DFT results

C40 VSi<sub>2</sub>
functional: DFT (r2SCAN)
P-wave velocity: 9.24 km/s
shear-wave speed: 5.86 km/s
T<sub>D</sub>: 826 K
observed: longitudinal speed of sound = 8.757 km/s (ultrasonic), transverse speed of sound = 5.54 km/s (by ultrasonic measurement), Debye temperature = 660 K (calorimetric, low-temperature specific heat)

Li<sub>2</sub>Pd<sub>3</sub>B (P4<sub>3</sub>32, cubic)
functional: optB88-vdW
P-wave velocity: 4.68 km/s
shear-wave speed: 2.00 km/s
T<sub>D</sub>: 280 K
observed: Debye temperature = 228 K (from the heat capacity)

gray antimony (Sb)
functional: OFR2
P-wave velocity: 3.64 km/s
shear-wave speed: 2.07 km/s
T<sub>D</sub>: 209 K
observed: longitudinal speed of sound = 3.4 km/s, transverse speed of sound = 1800 m/s (295 K), Debye temperature = 200 K (calorimetric, heat capacity Debye fit)

L12 TiRh<sub>3</sub>
functional: DFT (PBE)
P-wave velocity: 6.23 km/s
shear-wave speed: 3.52 km/s
T<sub>D</sub>: 477 K
observed: Debye temperature = 526 K (calorimetric)

Mg2Si (Fm-3m)
functional: MS2
P-wave velocity: 7.96 km/s
shear-wave speed: 5.02 km/s
T<sub>D</sub>: 597 K
observed: Debye temperature = 578 K (from elastic constants, from measured elastic constants)

InAs
functional: RPBE
P-wave velocity: 3.85 km/s
shear-wave speed: 2.18 km/s
T<sub>D</sub>: 229 K
observed: longitudinal speed of sound = 4.2 km/s, transverse speed of sound = 2.35 km/s, Debye temperature = 249 K (bulk value)

K3Mo10O30 (C2/m)
functional: rev-vdW-DF2
P-wave velocity: 4.85 km/s
shear-wave speed: 2.90 km/s
T<sub>D</sub>: 360 K
observed: K0.30MoO3 (alloy, C2/m): Debye temperature = 320 K (calorimetric, low-temperature specific heat)

zinc-blende AlP (F-43m)
functional: vdW-DF2
P-wave velocity: 7.98 km/s
shear-wave speed: 4.74 km/s
T<sub>D</sub>: 557 K
observed: Debye temperature = 687 K (300 K)

kagome Fe3Sn2 (R-3m)
functional: BLYP
P-wave velocity: 4.25 km/s
shear-wave speed: 2.35 km/s
T<sub>D</sub>: 301 K

AlB2-type MnB<sub>2</sub> (P6/mmm, hexagonal)
functional: DFT-LDA
P-wave velocity: 9.50 km/s
shear-wave speed: 5.60 km/s
T<sub>D</sub>: 950 K
observed: Debye temperature = 630 K (calorimetric, low temperature, acoustic modes only convention, low-temperature heat capacity)

tetradymite-type Sb<sub>2</sub>Te<sub>2</sub>Se
functional: vdW-DF2
P-wave velocity: 2.70 km/s
shear-wave speed: 1.56 km/s
T<sub>D</sub>: 147 K

V<sub>2</sub>CAs MAX phase
functional: optB88-vdW
P-wave velocity: 7.34 km/s
shear-wave speed: 4.19 km/s
T<sub>D</sub>: 601 K
observed: Debye temperature = 444 K (211 MAX phase, calorimetric)

Ba2YCu3O7 (Pmmm)
functional: optB86b-vdW
P-wave velocity: 5.66 km/s
shear-wave speed: 3.07 km/s
T<sub>D</sub>: 428 K
observed: longitudinal speed of sound = 4.2 km/s (ceramic, 300 K), transverse speed of sound = 2.6 km/s (ceramic, 300 K), Debye temperature = 410 K (ceramic, calorimetric, low-temperature specific heat)

Tl-2212 (Tl<sub>2</sub>Ba<sub>2</sub>CaCu<sub>2</sub>O<sub>8</sub>)
functional: revPBE
P-wave velocity: 4.16 km/s
shear-wave speed: 2.32 km/s
T<sub>D</sub>: 305 K
observed: Debye temperature = 254 K (Tl-2212, polycrystal, calorimetric, low-temperature limit, low-temperature specific heat)

alpha-Zr (P6<sub>3</sub>/mmc, hexagonal)
functional: r²SCAN+D4
P-wave velocity: 4.83 km/s
shear-wave speed: 2.52 km/s
T<sub>D</sub>: 293 K
observed: longitudinal speed of sound = 4650 m/s, or 4.65 km/s (hexagonal, 298 K), transverse speed of sound = 2250 m/s (hexagonal, 298 K), Debye temperature = 291 K (low-temperature value)

Na2Ti2Sb2O (I4/mmm)
functional: RPBE
P-wave velocity: 4.29 km/s
shear-wave speed: 2.44 km/s
T<sub>D</sub>: 285 K
observed: Debye temperature = 209 K (calorimetric, low-temperature heat capacity fit)

NbFeSb half-Heusler
functional: LAK
P-wave velocity: 5.84 km/s
shear-wave speed: 3.26 km/s
T<sub>D</sub>: 409 K
observed: Debye temperature = 375 K (polycrystal, calorimetric, C/T vs T² fit below 11 K)

Eu<sub>2</sub>O<sub>2</sub>(SO<sub>4</sub>) (C2/c, monoclinic)
functional: r²SCAN+D4
P-wave velocity: 5.38 km/s
shear-wave speed: 2.76 km/s
T<sub>D</sub>: 396 K
observed: Debye temperature = 360 K (powder, calorimetric, common value for Y, La and Eu compounds, +/-50 K, heat-pulse calorimetry)

IrSb<sub>3</sub> (Im-3, cubic)
functional: rVV10
P-wave velocity: 4.35 km/s
shear-wave speed: 2.53 km/s
T<sub>D</sub>: 278 K
observed: longitudinal speed of sound = 4675 m/s (skutterudite, 298 K, ultrasonic), transverse speed of sound = 2717 m/s (skutterudite, 298 K, ultrasonic), Debye temperature = 303 K (skutterudite)

Ir
functional: DFT (PBEsol)
P-wave velocity: 5.60 km/s
shear-wave speed: 3.27 km/s
T<sub>D</sub>: 447 K
observed: longitudinal speed of sound = 5.32 km/s (polycrystal), transverse speed of sound = 3042 m/s, or 3.042 km/s (polycrystal, 293 K), Debye temperature = 425 K (fcc, 0 K)

CaO
functional: rev-vdW-DF2
P-wave velocity: 8.03 km/s
shear-wave speed: 4.86 km/s
T<sub>D</sub>: 667 K
observed: longitudinal speed of sound = 8.211 km/s (rock salt, 298 K, Hill average of single-crystal constants, pulse ultrasonics), transverse speed of sound = 4.92 km/s (rock salt, 298 K, Hill average of single-crystal constants, ultrasonic pulse), Debye temperature = 671 K (300 K, from elastic constants)

hexagonal SmPd2Al3 (P6/mmm, no. 191)
functional: vdW-DF2
P-wave velocity: 4.96 km/s
shear-wave speed: 2.70 km/s
T<sub>D</sub>: 335 K

skutterudite LaOs<sub>4</sub>Sb<sub>12</sub>
functional: AM05
P-wave velocity: 4.40 km/s
shear-wave speed: 2.43 km/s
T<sub>D</sub>: 279 K
observed: Debye temperature = 270 K (single crystal, calorimetric, relaxation calorimetry)

C16 Zr2Ni (I4/mcm)
functional: MS2
P-wave velocity: 4.62 km/s
shear-wave speed: 1.78 km/s
T<sub>D</sub>: 223 K
observed: longitudinal speed of sound = 4.3 km/s (tetragonal CuAl2-type, 300 K, ultrasonic sound velocity), transverse speed of sound = 1.801 km/s (tetragonal CuAl2-type, 300 K, ultrasonic sound velocity), Debye temperature = 221 K (calorimetric, ac calorimetry)

AuIn2 (Fm-3m)
functional: vdW-DF2
P-wave velocity: 2.12 km/s
shear-wave speed: 0.964 km/s
T<sub>D</sub>: 104 K
observed: Debye temperature = 187 K (CaF2 type, calorimetric, extrapolated to 0 K)

rocksalt CdO
functional: revTPSS
P-wave velocity: 5.04 km/s
shear-wave speed: 2.42 km/s
T<sub>D</sub>: 344 K
observed: Debye temperature = 255 K (NaCl structure, diffraction, divalent-ion scattering factors, X-ray Debye-Waller factors)

Ti2AlC MAX phase (P63/mmc)
functional: DFT (PBEsol)
P-wave velocity: 8.63 km/s
shear-wave speed: 5.41 km/s
T<sub>D</sub>: 742 K
observed: longitudinal speed of sound = 8.53 km/s (by ultrasonic pulse echo, on a polycrystal), transverse speed of sound = 5400 m/s (211 MAX phase), Debye temperature = 619 K (polycrystal, calorimetric, low-temperature heat capacity)

zinc-blende HgSe (F-43m)
functional: DFT (PBEsol)
P-wave velocity: 2.96 km/s
shear-wave speed: 1.34 km/s
T<sub>D</sub>: 144 K
observed: Debye temperature = 151 K (from elastic constants, 10 MHz pulse-echo elastic constants)

B1 RbF
functional: vdW-DF-cx
P-wave velocity: 3.44 km/s
shear-wave speed: 1.93 km/s
T<sub>D</sub>: 222 K
observed: longitudinal speed of sound = 3.416 km/s (rock salt, 295 K, Hill average of single-crystal constants, ultrasonic pulse), transverse speed of sound = 1.82 km/s (rock salt, polycrystal), Debye temperature = 212 K (NaCl structure, 298 K, from elastic constants, from room-temperature elastic constants)

α-SnS
functional: rev-vdW-DF2
P-wave velocity: 3.48 km/s
shear-wave speed: 2.06 km/s
T<sub>D</sub>: 229 K
observed: longitudinal speed of sound = 3715 m/s, or 3.715 km/s (ultrasonic pulse echo), transverse speed of sound = 1.701 km/s (ultrasonic pulse echo), Debye temperature = 300 K (orthorhombic layer, calorimetric, three-dimensional Debye fit over narrow temperature range)

LuNiC2 (Amm2)
functional: DFT (PBEsol)
P-wave velocity: 5.87 km/s
shear-wave speed: 3.40 km/s
T<sub>D</sub>: 497 K
observed: LuNiC2 (monoclinic CDW superstructure, Cm): Debye temperature = 500 K (single crystal, calorimetric, low temperature specific heat)

body-centered tetragonal NbO<sub>2</sub> (I4<sub>1</sub>/a, tetragonal)
functional: revPBE
P-wave velocity: 7.27 km/s
shear-wave speed: 3.72 km/s
T<sub>D</sub>: 538 K
observed: longitudinal speed of sound = 7.877 km/s (tetragonal, 298 K, Hill average from single-crystal constants, ultrasonic pulse), transverse speed of sound = 4.041 km/s (tetragonal, 296 K, Hill average from single-crystal constants, ultrasonic pulse), Debye temperature = 597 K (from elastic constants, from low-temperature ultrasonic elastic constants)